Calculated properties

TM run on δ-Pd2Al3, uniaxial strain ∥ [1-100]: +2%, transverse dimensions constant finished: density of electronic states g(E) within roughly 0.2 eV on either side of the Fermi level = 0.245 states/eV per atom
LAK run on ordered SnSe0.5Te0.5, sheet, +1% in-plane biaxial strain (remark: doubtful: it relaxed to a cell whose proportions differ from the given one's by over 8%) finished: effective mass of electrons = 0.22 m_e
r2SCAN run on MoPd8 (I4/mmm), (001) in-plane biaxial strain of +0.75% (remark: doubtful: the average over energy may be far from the value at the Fermi level itself, and can even change the other way) finished: density of electronic states g(E) within roughly 0.2 eV on either side of the Fermi level = 0.808 states/eV per atom
PET-OMat-S (machine-learned potential) run on AgCu2Sb4 (R-3m) finished: bulk elastic modulus = 64 GPa
PBEsol run on Cu2SnS3 (Immm) finished: density of electronic states g(E) within roughly 0.2 eV on either side of the Fermi level = 0.510 states/eV per atom, VRH shear modulus G = 38.19 GPa, Young's modulus E in the Hill approximation = 101.5 GPa, Poisson's ratio (Voigt–Reuss–Hill average) = 0.328, longitudinal acoustic velocity (polycrystalline average) = 5.082 km s⁻¹, aggregate shear-wave velocity V_S = 2.570 km s⁻¹ [measured: Cu2SnS3 (high-temperature cubic, F-43m): longitudinal speed of sound 4.95 km/s (polycrystal, ultrasonic)]
HISS run on Al2TaC2 (Immm), at 3 GPa finished: density of electronic states g(E) within roughly 0.2 eV on either side of the Fermi level = 0.214 states/eV per atom
PBEsol run on LaCuAl4Ge2 (R-3m) finished: volume = 19.5 Å3/atom
rev-vdW-DF2 run on LuGaCl6 (C2) finished: formation energy per atom = -1.79 eV per atom
r²SCAN+D3(BJ) run on Ga2B3N4As (Imm2) finished: density = 4.899 g/cm^3, mean nearest-neighbour distance = 1.697 Å, cell parameter a = 2.650 Å, cell parameter along the b axis = 2.815 Å, c-axis lattice parameter = 27.52 Å, d_avg (Ga site to first-shell neighbours) = 1.918 Å
r2SCAN run on NaAlTe2 (P-3m1) finished: volume = 27.0 Å3/atom
vdW-DF2 run on Cu2ZnGeSe4 (Pmn21) finished: calculated band gap = 0.00 eV [measured: Cu2ZnGeSe4 (I-4): band gap 1.38 eV (powder, diffuse reflectance)]
PBEsol run on BeGeN2 (I-42d) (remark: without LO-TO splitting) finished: ω_max(Γ) = 762 cm^-1
r2SCAN run on Pt2AuAl (P4/mmm) finished: formation energy per atom = -0.67 eV per atom
M08-SO run on C3H9ClSi (P21/m), [001], [010] shear strain component = +3.6% finished: calculated band gap = 9.11 eV
PET-OMAD-S (machine-learned potential) run on Ge4SnSTe4 (R-3m) finished: volume = 25.2 Å3/atom
r2SCAN run on PbCd3S4 (Cm) finished: hole eff. mass (directional harmonic avg.) = 1.043 m_e, E − E(Pm ordering) = -0.720 meV per atom